First-principles data

Q: What does DFT-r2SCAN give for ordered HgTe0.25Se0.75 in P-43m (remark: without LO-TO splitting)?
A: The highest phonon wavenumber at q = 0 (without LO–TO splitting) is 158 1/cm.

Q: What does DFT-PBEsol give for RbTlO in P4/nmm (remark: doubtful)?
A: The average high-frequency dielectric constant is 4.901 and the long-wavelength refractive index n∞ averaged over polarisation directions is 2.214.

Q: What does DFT-PBEsol give for rocksalt InN in Fm-3m (remark: without LO-TO splitting)?
A: The highest phonon wavenumber at q = 0 (without LO–TO splitting) is 277 1/cm.
Experimentally, InN (F-43m) has a highest zone-centre phonon of 457 cm⁻¹ (film, Raman scattering).

Task: estimate the DFT-PBEsol result for hcp Al.
Answer: V/N 16.4 Å3/atom
When Al (Fm-3m) is measured, the volume is 16.60 Å³/atom (diffraction).

Q: What does r2SCAN+D3(BJ) give for ordered In0.5Al0.5N in P3m1?
A: The V/N is 12.8 Å3/atom.

Q: What does PET-OMat-S (machine-learned potential) give for Co2Fe2Pd3 in I4mm (remark: without LO-TO splitting)?
A: The highest phonon wavenumber at q = 0 (without LO–TO splitting) is 248 1/cm.

Q: What does DFT-PBE give for HgMgPb3Te5 in R3m (under uniaxial strain of +1.6% in the [0001] direction)?
A: The elastic strain energy is 1.004 meV per atom and the uniaxial stress (tension positive) is 0.632 GPa.

Q: What does DFT-PBEsol give for B4 MgSe (strained +5.4% in shear between [0001] and [11-20])?
A: The mean nearest-neighbour distance is 2.564 angstrom, the minimum first-shell coordination distance d_min of Mg is 2.564 angstrom and the maximum first-shell Mg–neighbour separation r_max is 2.577 angstrom.